Simulation summary

GaInO3 in R32, +1.5% biaxial strain parallel to (10-10) by PBEsol → volume 11.4 Å³ per atom [experimental value: unstrained GaInO3 (P63/mmc): volume 11.42 Å³/atom (diffraction)]
Ba2H3NSe6 in P-62m by PBE+D3 → calculated smallest direct gap 0.675 eV
Hf5Ga3 in P63/mcm, -2.4% biaxial strain in the (0001) plane by r2SCAN → volume 18.7 Å³ per atom [experimental value: unstrained Hf5Ga3 (P63/mcm): volume 19.48 Å³/atom (diffraction)]
Ni2PtFe in R-3m, ε = +1% along [0001], all other strain components zero by PBEsol → mean distance to the nearest neighbour 2.495 Å, shortest distance from Ni to its first shell of neighbours 2.458 Å, longest distance from Ni to its first shell of neighbours 2.668 Å
ordered Hf0.5Ti0.5O2 in P4/nbm, initial Pban structure by r2SCAN → energy relative to the P4/nbm structure 0.000 meV/atom
Co3PtSi4 in Pm by GFN1-xTB (tight binding) (remark: without LO-TO splitting) → top optical phonon 424 cm⁻¹
Mg3SbH3 in Pm-3m by PET-OMat-S (machine-learned potential) → bulk modulus 41 GPa
PbHgMn2 in P4/mmm by PET-OMat-S (machine-learned potential) (remark: not the ground state) → energy of formation 0.40 eV per atom